Formula  Symmetry  System  Theory  Remark  Result  observed
yttrium zirconium nitride Y15Zr22N40  R-3m  -  DFT-r2SCAN  -  density 6.21 g/cm³; cohesive energy 6.81 eV/atom; states at Fermi level 0.137 per eV per atom  -
BiO3Sb  P21/c  -  DFT-r2SCAN  -  density 7.13 g/cm³; energy above competing phases 14 meV/atom; cohesive energy 4.03 eV/atom  -
scandium tin selenide Sc2SnSe4  Pnma  -  r²SCAN+rVV10  -  volume 24.2 Å³ per atom  -
silver cobalt manganese oxide Ag3Co3MnO8  P2/m  -  r²SCAN+U+rVV10  -  barrier to sliding 2.11 meV/Å²  -
platinum telluride Pt7Te  Fm-3m  -  r²SCAN+rVV10  -  magnetic moment 0.00 μB per atom  -
CN4Si2  P42/m  -  DFT-r2SCAN  -  magnetic moment 0.00 μB per atom  -
yttrium nickel silicide Y6Ni16Si7  Fm-3m  -  DFT-r2SCAN  -  bulk modulus 152 GPa  -
Cu4Mg3O8Te  C2/m  -  DFT-HSE06  -  volume 12.0 Å³ per atom  -
silver iridium oxide AgIrO3  F-43m  -  DFT-r2SCAN  the magnetic order is undecided  largest atomic moment 0.19 μB; magnetisation 0.10 T; size of the spin polarisation at Fermi level 21 %; lead of parallel spins over the best other order 2 meV per magnetic atom  -
potassium lutetium oxide KLuO2  R-3m  -  r²SCAN+rVV10  -  volume 15.1 Å³ per atom  -
HfIn intermetallic  Cmcm  -  DFT-PBEsol  -  magnetic moment 0.00 μB per atom  -
lutetium molybdenum oxide Lu2MoO6  P321  -  r²SCAN+U  -  density 7.83 g/cm³  -
Mn3Ga2Al  Cmmm  -  DFT-r2SCAN  -  density 6.52 g/cm³; energy above competing phases -1 meV/atom; cohesive energy 3.43 eV/atom; states at Fermi level 0.34 per eV per atom  -
Ni3CrMoO8(SO4)  P-1  -  r²SCAN+D4  -  volume 11.4 Å³ per atom  -
lanthanum bismuth oxide LaBiO3  C2/m  -  r²SCAN+U  -  volume 18.4 Å³ per atom  -
TiRh3Al2 intermetallic  P4/nmm  -  r²SCAN-L  -  density 8.16 g/cm³  -
Co4Pt20BP3  P4/mmm  -  DFT-r2SCAN  -  volume 14.6 Å³ per atom  -
CaSn2Bi intermetallic  Cmcm  (101) surface plane  r²SCAN+rVV10  -  work function 3.84 eV  -
SiC  Pnma  -  DFT-r2SCAN  -  formation energy -0.27 eV per atom  SiC (F-43m): formation enthalpy = -73.1 kJ/mol, or -0.379 eV per atom (give or take 0.033, at 298 K)
Lu2Hf3 intermetallic  P21/m  (10-1) surface plane  DFT-r2SCAN  -  work function 2.77 eV  -
As2O7W  P21/c  -  DFT-r2SCAN  -  magnetic moment 0.00 μB per atom  -
Co3Al4  Ia-3d  (110) surface, slab: large  DFT-r2SCAN  -  adsorption energy of C by r2SCAN 1.61 eV; adsorption energy of O by r2SCAN -1.49 eV; adsorption energy of C less that of O by r2SCAN 3.10 eV  -
ILuO  P4/nmm  -  DFT-HSE06  -  calculated least direct gap 4.64 eV; calculated band gap with spin-orbit coupling 4.04 eV  -
InN  R3m  -  DFT-HSE06  -  calculated band gap 0.63 eV  InN (phase not stated): band gap = 0.7 eV (typical value)
Ba2Sr3O(O2)4  C2/m  -  DFT-r2SCAN  -  bulk modulus 74 GPa  -
calcium tin oxide CaSn3O7  P-1  -  the study of doping limits (r²SCAN, against HSE06's band edges)  -  p-type doping limit above the valence-band top 2.09 eV; n-type doping limit below the conduction-band bottom -0.98 eV  -
B6BrK3O10  R3m  -  DFT-r2SCAN  -  shear modulus 37 GPa; Young's modulus 92 GPa  -
MgPt3Sn5  Imm2  -  DFT-PBEsol  -  shear modulus 35 GPa; Young's modulus 94 GPa  -
Al4BaLa4Li10O20Si  Cm  -  PBE0  -  magnetic moment 0.00 μB per atom  -
calcium gallium aluminum oxide CaGaAl3O7  C2  -  DFT-HSE06  -  volume 12.7 Å³ per atom  -
GeS2  I212121  (011) surface  r²SCAN+rVV10  may be polar  surface energy 0.43 J/m²  -
InAlAs2  P-4m2  -  DFT-HSE06  -  calculated band gap 0.83 eV  -